{"formula": "Ni5MnO4(BO3)2", "sg": "Pmc21", "xc": "HSE", "sizes of the largest moments within atomic spheres (Mn) [μB]": 3.34, "sizes of the largest moments within atomic spheres (Ni) [μB]": 1.72, "sizes of the largest moments within atomic spheres (O) [μB]": 0.14}
{"formula": "MnCoBr₄", "sg": "C2/m, #12", "xc": "HSE", "sizes of the largest moments within atomic spheres (Mn) [μB]": 4.55, "sizes of the largest moments within atomic spheres (Co) [μB]": 2.69}
{"formula": "Cu(AsF6)F", "sg": "Imma", "xc": "HSE", "sizes of the largest moments within atomic spheres (Cu) [μB]": 0.82}
{"formula": "Mn₂Rb₃Cl₄F₃", "sg": "Imm2, #44", "xc": "HSE", "sizes of the largest moments within atomic spheres (Mn) [μB]": 4.24}
{"formula": "In₂PdNa₃O₆", "sg": "C2/m, #12", "xc": "HSE", "sizes of the largest moments within atomic spheres (Pd) [μB]": 0.56, "sizes of the largest moments within atomic spheres (O) [μB]": 0.10}
{"formula": "V₄O₇F₅", "sg": "P1, #1", "xc": "HSE", "sizes of the largest moments within atomic spheres (V) [μB]": 0.72, "sizes of the largest moments within atomic spheres (O) [μB]": 0.11}
{"formula": "AlCuNaF₆", "sg": "P3̄1c, #163", "xc": "HSE", "sizes of the largest moments within atomic spheres (Cu) [μB]": 0.83}
{"formula": "TlCrF4", "sg": "C2/c", "xc": "HSE", "sizes of the largest moments within atomic spheres (Cr) [μB]": 2.40}
{"formula": "Ir₃Ba₂SbO₁₂", "sg": "C2, #5", "xc": "HSE", "sizes of the largest moments within atomic spheres (Ir) [μB]": 0.83, "sizes of the largest moments within atomic spheres (O) [μB]": 0.15}
{"formula": "ScFeBa₂O₅", "sg": "P2₁/m, #11", "xc": "HSE", "sizes of the largest moments within atomic spheres (Fe) [μB]": 3.72, "sizes of the largest moments within atomic spheres (O) [μB]": 0.18}
{"formula": "CoLiPO₄", "sg": "C2/c, #15", "experiment": "CoLiPO4 (olivine, orthorhombic, Pnma): ordered moment 3.54 μB (single crystal, for Co, 2 K, single-crystal neutron diffraction)", "xc": "HSE", "sizes of the largest moments within atomic spheres (Co) [μB]": 2.63}
{"formula": "V₃Mg₂Ca₃O₁₂", "sg": "I4₁/acd, #142", "xc": "HSE", "sizes of the largest moments within atomic spheres (V) [μB]": 0.74}